Simulation summary

We ran DSH on a neutral vacancy on the Te sublattice in tellurium trioxide (P6322, #182) (48-atom simulation cell) and found that its calculated largest energy gap near the Fermi level is 2.957 eV, its calculated gap between the highest occupied and lowest unoccupied levels is 2.957 eV, its net spin magnetic moment per cell is 6 μ_B and its maximum spin magnetic moment on a single atom is 0.872 μ_B. Experiment gives undoped TeO3 (VF3-type rhombohedral (phase I, beta-TeO3), R-3c) a band gap of 3.25 eV (powder).

When a Pb substitutional on Bi (5-fold site) in BiAt (C2/m, #12) (1/12 substitution) is calculated with HSE06+D3(BJ), the calculated largest energy gap near the Fermi level is 0.290 eV, the calculated gap between the highest occupied and lowest unoccupied levels is 0.081 eV and the maximum spin magnetic moment on a single atom is 0.229 μ_B.

When a neutral Ga-on-Al antisite (site 2 of 4) in InGa3Al4P8 (R3m, #160) (48-atom simulation cell) is calculated with HSE06, the calculated largest energy gap near the Fermi level is 1.893 eV and the calculated gap between the highest occupied and lowest unoccupied levels is 1.893 eV.

We ran r²SCAN on a Sn substitutional on Bi in Ba2BiNbO6 (C2/m, #12) (1/4 substitution) and found that its calculated largest energy gap near the Fermi level is 1.242 eV and its calculated gap between the highest occupied and lowest unoccupied levels is 0.000 eV. In experiments on Ba2BiNbO6 (double perovskite, R-3), the band gap is 2.8 eV (film, 300 K, UV-vis-NIR absorption).

We ran HSE06 on ordered Ga0.625Al0.375Sb (Amm2, #38) and found that its calculated largest energy gap near the Fermi level is 1.190 eV and its calculated gap between the highest occupied and lowest unoccupied levels is 1.190 eV.

We ran PBEsol on a neutral Zr-on-Sc antisite (site 1 of 2) in Sc2PbZrO6 (R3, #146) (70-atom simulation cell) and found that its calculated largest energy gap near the Fermi level is 2.583 eV and its calculated gap between the highest occupied and lowest unoccupied levels is 0.344 eV.

When N substituting for O (site 3 of 3) in SiO2 (Ama2) (1 in 24) is calculated with r²SCAN, the calculated largest energy gap near the Fermi level is 3.693 eV and the calculated gap between the highest occupied and lowest unoccupied levels is 1.783 eV. In experiments on undoped SiO2 (amorphous), the band gap is 8.9 eV (approximate).

When I substituting for Cl (next to 1 Ag) in Cs2AgAuCl6 (I4/mmm) (1 in 24) is calculated with HLE17, the calculated largest energy gap near the Fermi level is 2.848 eV and the calculated gap between the highest occupied and lowest unoccupied levels is 0.486 eV.

When a C substitutional on S (site 8 of 8) in zinc sulfide (P3m1, #156) (1/24 substitution) is calculated with PBEsol (remark: doubtful: the moment doesn't fit the electron count, so bands are partly filled on this k-mesh), the calculated largest energy gap near the Fermi level is 1.597 eV and the calculated gap between the highest occupied and lowest unoccupied levels is 0.000 eV. Experiment gives undoped ZnS (sphalerite, F-43m) a band gap of 3.6 eV.

We ran HSE06 on Ca2TeCl2 (P-3m1, #164) and found that its calculated largest energy gap near the Fermi level is 3.571 eV and its calculated gap between the highest occupied and lowest unoccupied levels is 3.571 eV.

When a Co substitutional on Zn in kesterite-type Cu2ZnGeTe4 (1/4 substitution) is calculated with TPSSh, the calculated largest energy gap near the Fermi level is 0.339 eV, the calculated gap between the highest occupied and lowest unoccupied levels is 0.339 eV, the net spin magnetic moment per cell is 3 μ_B and the maximum spin magnetic moment on a single atom is 2.248 μ_B.

When a neutral vacancy on the P sublattice (site 4 of 6) in GaAl4BP6 (P1, #1) (24-atom simulation cell) is calculated with r²SCAN, the calculated largest energy gap near the Fermi level is 0.479 eV and the calculated gap between the highest occupied and lowest unoccupied levels is 0.000 eV.